crystal & space group & theory & V/N [Å3/atom] & experimental value \\
\hline
BaNi$_5$Sb$_3$ & Cmcm & r2SCAN & 18 & - \\
TaNiAs$_2$ & Pnma & r2SCAN & 15 & - \\
Ni(OH)$_2$ & Cm & r²SCAN+U & 8 & Ni(OH)2 (P-3m1): volume 7.80 Å³/atom (293 K, diffraction) \\
RhSi & Pnma & r2SCAN & 14 & RhSi (P21/c): volume 13.04 Å³/atom (diffraction) \\
Y2Ti2O7 & P21 & r2SCAN & 12 & Y2Ti2O7 (Fd-3m): volume 11.70 Å³/atom (293 K, diffraction) \\
MgCr$_2$O$_7$ & P2$_1$ & r2SCAN & 14 & - \\
CsSrSbBr$_6$ & P312 & r²SCAN+rVV10 & 42 & - \\
monoclinic C₆H₈AuN₃ & C2/m & r²SCAN+rVV10 & 10 & volume 10.48 Å³/atom (100 K, diffraction) \\
Rb$_2$Ca$_2$O$_3$ & P2$_1$/c & r2SCAN & 21 & - \\
Ra$_2$MnZn$_2$As$_2$O$_2$ & I4/mmm & r2SCAN & 20 & - \\
C$_4$H$_8$N$_2$O & P2$_1$/c & r²SCAN+rVV10 & 8 & volume 8.39 Å³/atom (298 K, diffraction) \\
Ba2Au3Ga4Ge & P-4m2 & r2SCAN & 23 & - \\
La$_2$Ni$_3$RuSb$_4$ & P$\bar{4}$m2 & r2SCAN & 21 & - \\
GaAl11 & P6/mmm & r2SCAN & 17 & - \\
GeSeBr2 & Pnna & r²SCAN+rVV10 & 31 & - \\
RbCuSe$_4$ & P2$_1$2$_1$2$_1$ & r²SCAN+rVV10 & 27 & - \\
Y2Al2Sn & Cmmm & r2SCAN & 23 & - \\
Cu$_2$AuAl & P4/mmm & r2SCAN & 14 & - \\
CaCd$_2$TeO$_6$ & P2$_1$/c & r2SCAN & 13 & - \\
Y$_4$RuPt & C2/c & r2SCAN & 26 & - \\
Cm$_6$ReO$_{12}$ & R$\bar{3}$ & r2SCAN & 15 & - \\
V$_2$MoZn & Cmmm & r2SCAN & 14 & - \\
HoRhGe2 & Immm & r2SCAN & 19 & - \\
La$_2$Pd$_4$InP$_3$ & P$\bar{4}$m2 & r2SCAN & 19 & - \\
Y2Mn17C3 & R3 & r2SCAN & 14 & - \\
Ni3PdSe6 & R3 & r2SCAN & 18 & - \\
Mg$_{30}$MnTiO$_{32}$ & P4/mmm & r²SCAN+U & 9 & - \\
Rb$_5$I$_4$Cl & Immm & r²SCAN+rVV10 & 46 & - \\
La4Sb2PS & P2/m & r²SCAN+rVV10 & 30 & - \\
orthorhombic NaSc(CN₂)₂ & Pbcn & r2SCAN & 13 & - \\
hexagonal K$_3$Bi & P6$_3$cm & r²SCAN+rVV10 & 44 & K3Bi (P63/mmc): volume 45.17 Å³/atom (diffraction) \\
Pd$_3$Sn$_2$P & Cmc2$_1$ & r2SCAN & 18 & - \\